First-principles data

According to r²SCAN, at 300 K with vibrations, MgZr2O5 (magnesium zirconium oxide) (Cmcm, no. 63) has a volume at 300 K with vibrations by r2SCAN of 13.61 Å³ per atom.
At the r²SCAN, at 300 K with vibrations level, HfTe4 (hafnium telluride) (P4/mcc, no. 124) shows a volume at 300 K with vibrations by r2SCAN of 32.71 Å³ per atom.
At the r²SCAN, at 300 K with vibrations level, the Ta-Mo compound TaMo (Pm-3m, no. 221) shows a volume at 300 K with vibrations by r2SCAN of 16.71 Å³ per atom.
In experiments on MgCr2O4 (Fd-3m), the volume is 10.32 Å³/atom (293 K, diffraction). At the r²SCAN, at 300 K with vibrations level, spinel magnesium chromite shows a volume at 300 K with vibrations by r2SCAN of 10.43 Å³ per atom.
At the r²SCAN, at 300 K with vibrations level, HfTi3B8 (P6/mmm) shows a volume at 300 K with vibrations by r2SCAN of 8.96 Å³ per atom.
According to r²SCAN, at 300 K with vibrations, CrGeO4 (I4_1md, no. 109) has a volume at 300 K with vibrations by r2SCAN of 9.46 Å³ per atom.
At the r²SCAN, at 300 K with vibrations level, the V-Ni compound V8Ni (I4/mmm, no. 139) shows a volume at 300 K with vibrations by r2SCAN of 12.99 Å³ per atom.
At the r²SCAN, at 300 K with vibrations level, Hf3Zr2Si4 (P41212) shows a volume at 300 K with vibrations by r2SCAN of 18.11 Å³ per atom.
At the r²SCAN, at 300 K with vibrations level, Sc2ZrN3 (I4/mmm) shows a volume at 300 K with vibrations by r2SCAN of 11.70 Å³ per atom.
At the r²SCAN, at 300 K with vibrations level, the Mn-Co-Ga compound MnCoGa (P3m1, no. 156) shows a volume at 300 K with vibrations by r2SCAN of 12.52 Å³ per atom.
According to r²SCAN, at 300 K with vibrations, Cu2Al3 (P-3m1) has a volume at 300 K with vibrations by r2SCAN of 14.77 Å³ per atom.
According to r²SCAN, at 300 K with vibrations, MgHf3N4 (Pm-3m) has a volume at 300 K with vibrations by r2SCAN of 11.39 Å³ per atom.